{"formula": "LiNbO3-type magnesium titanium trioxide", "sg": "R3c", "xc": "DD-r2SCANH", "computed smallest direct gap [eV]": 5.794, "observed": "MgTiO3 (R-3): band gap 3.7 eV (298 K)"}
{"formula": "CdB2GeO6", "sg": "R-3", "xc": "DFT-r2SCAN", "bulk modulus [GPa]": 167}
{"formula": "MoV2", "sg": "I41/amd", "xc": "HISS", "computed band gap [eV]": 0.00}
{"formula": "Ta2Ti2C3", "sg": "R3m", "xc": "DFT-PBEsol", "volume [Å³ per atom]": 11.7}
{"formula": "Li3BaSr2P3", "sg": "R32", "xc": "DFT-PBEsol", "volume [Å³ per atom]": 22.7}
{"formula": "GaAl2PAs2", "sg": "I-4m2", "case": "uniaxial [001] strain of +1%", "xc": "DFT-r2SCAN", "mean transverse strain [%]": -0.310}
{"formula": "In5AlN6", "sg": "P31m", "xc": "GW (G0W0@HSE06)", "computed band gap [eV]": 1.28}
{"formula": "wurtzite zinc monoxide", "sg": "P63mc", "xc": "DFT-HSE06", "computed band gap [eV]": 2.53, "observed": "band gap 3.37 eV (powder, 10 K, photoluminescence)"}